Calculated properties

AgLuTe2 (I4/mcm, no. 140)
functional: GGA-PBEsol
density of states within about 0.2 eV of the Fermi level: 0.398 states/eV per atom

rock-salt ScSe
functional: GGA-PBEsol
volume: 19.7 Å³ per atom
observed: volume 20.09 Å³/atom (diffraction)